Computed values

## B1 lithium chloride, uniaxially strained by -1% along [111]
BLYP results
V/N: 17.7 Å³/atom
measured: unstrained LiCl (Fm-3m): volume 17.00 Å³/atom (diffraction)

## Zr2SnHfO8 in #121
MACE-MPA-0 (machine-learned potential) results
remark: doubtful: the cell is unstable against strain in DFT
elastic modulus C11: 423.4 GPa
elastic modulus C12: 128.8 GPa
elastic modulus C13: 93.37 GPa
elastic modulus C33: 284.0 GPa
elastic modulus C44: 24.87 GPa

## Al3P2As in #156, uniaxially strained by +0.5% along [0001]
DFT (PBEsol) results
V/N: 21.3 Å³/atom

## beta-YDS in #12
PBEsol0 results
calculated band gap: 7.13 eV

## H2CdGeO4 in #6, -3% biaxial strain parallel to (001)
PBE+D3(BJ) results
effective mass of electrons: 0.28 m0

## Si3CO8 in #5
DFT (PBEsol) results
unit-cell parameter a: 6.568 Å
lattice constant b: 6.560 Å
cell length c: 6.519 Å
theoretical density: 2.651 g/cm3
average nearest-neighbor distance ⟨d_NN⟩: 1.522 Å
angle β between the conventional lattice vectors a and c: 90.32 degrees

## Na3NbO8 in #121
DFT (PBE) results
remark: doubtful
effective mass of electrons: 2.41 m0

## Ta2WC3 in #12, +2.4% strain along the [010] axis, no transverse cell relaxation
DFT (PBEsol) results
density of states within about 0.4 eV of the Fermi energy: 0.373 states/eV per atom
σ_uniaxial (tensile > 0): 14.05 GPa

## MgZnSi2N4 in #4, uniaxially strained by +0.8% along [100]
DFT (PBEsol) results
remark: doubtful
harmonic mean of the directional hole effective masses: 1.276 m0

## Mo2PtAg in Pmm2, +2% uniaxial strain along [001]
DFT-LDA results
density of states within about 0.2 eV of the Fermi energy: 0.583 states/eV per atom
average electron speed at the Fermi level: 3.858 10⁵ m/s
strain energy per atom: 5.998 meV/atom
σ_uniaxial (tensile > 0): 6.191 GPa

## Na3Ag2Cl5 in #12, uniaxially strained by -0.75% along [001]
AM05 results
V/N: 21.7 Å³/atom

## NiCuSn2 in #187
DFT (PBEsol) results
density of states within about 0.2 eV of the Fermi energy: 0.374 states/eV per atom